Computed values

- Bi$_2$Mg$_2$Ca [P$\bar{3}$m1], +1% biaxial strain in the (0001) plane: WC volume 29.9 Å³ per atom; vs expt.: unstrained Bi2Mg2Ca (P-3m1): volume 29.57 Å³/atom (173 K, diffraction)
- TiHfZr$_2$O$_8$ [Immm], -1.6% biaxial strain in the (001) plane: DFT (PBEsol) volume 11.7 Å³ per atom
- C15 Pt$_2$La [Fd$\bar{3}$m]: vdW-DF density of states within about 0.2 eV of the Fermi level 0.412 states/eV per atom
- GeBiSbS$_4$, freestanding sheet, +2% biaxial strain in its plane: DFT (PBE) calculated smallest direct gap 1.026 eV
- cubic perovskite HgCsCl$_3$, -1.5% uniaxial strain along [110]: PBEsol+D3 energy relative to the unstrained cell 0.808 meV/atom, uniaxial stress, positive in tension -0.593 GPa
- ordered Ta$_{0.25}$Nb$_{0.75}$N [P$\bar{6}$m2], +1.5% biaxial strain in the (10-10) plane: DFT (PBEsol) density of states within about 0.2 eV of the Fermi level 0.194 states/eV per atom, energy relative to the unstrained cell 9.724 meV/atom, mean in-plane stress, positive in tension 9.943 GPa
- SnBaO$_2$S [P4/mmm]: DFT (PBE) formation energy -1.59 eV per atom
- SbBN$_2$ [C2/m], +1.2% biaxial strain in the (100) plane: rVV10 (remark: doubtful: the gap is so narrow that the bands may be inverted) electron effective mass 0.51 electron masses